| Formula | Space group | Case | observed | Functional | Remark | Result |
|---|---|---|---|---|---|---|
| K4CdCl6 | R-3c | - | - | evGW0@r²SCAN | - | theoretical smallest direct gap 7.331 eV |
| C10H10AuN2Se8 | P-1 | - | - | r²SCAN+D3(BJ) | doubtful: the gap is so narrow that the bands may be crossed or inverted | theoretical smallest direct gap 0.145 eV |
| orthorhombic AgAlO<sub>2</sub> | - | -0.5% biaxial strain in the (001) plane | - | DFT-r2SCAN | - | theoretical smallest direct gap 1.461 eV |
| orthorhombic Mg<sub>2</sub>Zn<sub>2</sub>S<sub>3</sub>Se | Cmm2 | - | - | DFT-PBEsol | - | theoretical smallest direct gap 2.228 eV |
| monoclinic Ga<sub>3</sub>BN<sub>3</sub>P | Cm | at 9 GPa | - | DFT-HSE06 | doubtful | theoretical smallest direct gap 0.662 eV |
| tetragonal Pb<sub>3</sub>Zn<sub>2</sub>S<sub>5</sub> | I4/mmm | - | - | DFT-HSE06 | - | theoretical smallest direct gap 1.204 eV; hole mass (harmonic mean over directions) 0.354 m_e |
| orthorhombic SrHfSe<sub>3</sub> | Cmcm | - | - | M08-SO | - | theoretical smallest direct gap 3.259 eV |
| trigonal MgCdZn<sub>4</sub>O<sub>6</sub> | P3 | - | - | DFT-HSE06 | - | theoretical smallest direct gap 2.554 eV |
| tetragonal AgPbSeF | P4/nmm | +2% biaxial strain in the (001) plane | - | WC | - | theoretical smallest direct gap 1.495 eV |
| orthorhombic CaSi<sub>2</sub>O<sub>5</sub> | Cmcm | - | - | DFT-HSE06 | - | theoretical smallest direct gap 6.328 eV |
| monoclinic Hf<sub>2</sub>Zr<sub>2</sub>S<sub>5</sub>Se<sub>3</sub> | Pm | +1.5% shear strain between [100] and [010] | - | HSE06+D3(BJ) | - | theoretical smallest direct gap 1.306 eV |
| trigonal Al<sub>6</sub>NP<sub>4</sub>As | P3m1 | - | - | DFT-PBEsol | - | theoretical smallest direct gap 0.186 eV |
| cubic ScPb2TaO6 | Fm-3m | at 6 GPa | - | DFT (LDA) | - | theoretical smallest direct gap 2.515 eV |
| γ-glycine (C2H5NO2) | P31 | at 1 GPa | C2H5NO2 (P31) at ambient pressure: optical gap = 4.86 eV (UV-vis transmission) | r²SCAN+D4 | - | theoretical smallest direct gap 5.618 eV |
| Rh2O3(II)-type Ga<sub>2</sub>O<sub>3</sub> | - | - | Ga2O3 (β, C2/m): smallest direct gap = 4.9 eV (ARPES) | PBE0@PBE | - | theoretical smallest direct gap 5.017 eV |
| tetragonal Zn<sub>2</sub>SeTe | P-4m2 | - | ZnSe0.5Te0.5 (alloy, F-43m): band gap = 2.3 eV | LDA (VWN) | - | theoretical smallest direct gap 0.793 eV |
| C16H4F10N4 | P-1 | at 2 GPa | - | DSH | - | theoretical smallest direct gap 4.967 eV |
| trigonal CsAsO<sub>2</sub> | P3<sub>1</sub>21 | - | - | DFT-HSE06 | - | theoretical smallest direct gap 3.583 eV; hole mass (harmonic mean over directions) 0.781 m_e |
| trigonal Pb<sub>3</sub>SrTa<sub>2</sub>O<sub>9</sub> | P-3m1 | - | - | HSEsol | - | theoretical smallest direct gap 3.777 eV |
| IrN2 | P21/c | -1.5% biaxial strain in the (100) plane | - | HSEsol | - | theoretical smallest direct gap 1.786 eV |
| monoclinic C<sub>14</sub>H<sub>8</sub>O<sub>2</sub> | P2<sub>1</sub>/c | at 1.5 GPa | - | SCC-DFTB+LJ (tight binding) | - | theoretical smallest direct gap 2.188 eV |
| triclinic C<sub>16</sub>H<sub>11</sub>IO | P1 | - | - | r²SCAN+rVV10 | - | theoretical smallest direct gap 2.242 eV |
| BN | F-43m | +3.6% shear strain between [110] and [001] | BN (hexagonal (layered), P63/mmc): smallest direct gap = 6.42 eV (film, 300 K, photocurrent excitation spectroscopy) | RS-DDH | - | theoretical smallest direct gap 10.37 eV; median energy of the optical transitions 14.64 eV |
| orthorhombic CBr<sub>3</sub>F | Pnma | at 6 GPa | - | r²SCAN+D3(BJ) | - | theoretical smallest direct gap 3.567 eV |